At the SevenNet-l3i5 (machine-learned potential) level, Bi2TiAlO6 (space group P4/mmm) shows a cell volume per atom of 12 Å³/atom. According to PET-OMat-S+D3(BJ) (machine-learned potential), In2SeS (space group P-6m2) (P-6m2 order with 33% unlike pairs) has a cell volume per atom of 28 Å³/atom. At the PBEsol level, sodium niobate (space group R3c) (under biaxial strain of +0.8% in the (0001) plane) shows a cell volume per atom of 12 Å³/atom. Measurements on unstrained NaNbO3 (R3c) find a volume of 11.93 Å³/atom (84 K, diffraction). According to PET-OMat-S (machine-learned potential), Mo2Re (space group Fmmm) (under biaxial strain of +2% in the (001) plane) has a cell volume per atom of 16 Å³/atom. At the PBE+D3(BJ) level, ZrSnS4 (space group P-3m1) shows a cell volume per atom of 22 Å³/atom. According to PET-OMat-S (machine-learned potential), TiWGe2Si2 (space group Amm2) has a cell volume per atom of 15 Å³/atom. According to PBE, WVO4 (space group Cmmm) has a cell volume per atom of 11 Å³/atom. According to PBEsol, ZnBi2SnO6 (space group R3) has a cell volume per atom of 13 Å³/atom. According to PBE, ZrNb2N3 (space group Immm) has a cell volume per atom of 11 Å³/atom. According to r2SCAN, Ba6SiGeO10 (space group I-42m) (under biaxial strain of +1% in the (110) plane) has a cell volume per atom of 17 Å³/atom. According to PBEsol, PbCaFeBiO6 (space group F-43m) has a cell volume per atom of 13 Å³/atom. According to MACE-MPA-0 (machine-learned potential), Te6O11Br2 (space group Cmcm) has a cell volume per atom of 18 Å³/atom. Measurements on Te6O11Br2 (Cmcm) find a volume of 16.93 Å³/atom (diffraction). According to PET-OMat-S (machine-learned potential), W3MoGeSi7 (space group Pm) (under biaxial strain of -2% in the (010) plane) has a cell volume per atom of 13 Å³/atom. According to revPBE, zirconium nitride fluoride (space group P4/nmm) has a cell volume per atom of 13 Å³/atom. According to AM05, Sc2La (space group Fd-3m) has a cell volume per atom of 29 Å³/atom. According to MACE-MPA-0 (machine-learned potential), SnSiO4 (space group P2) (under biaxial strain of -0.8% in the (100) plane) has a cell volume per atom of 15 Å³/atom.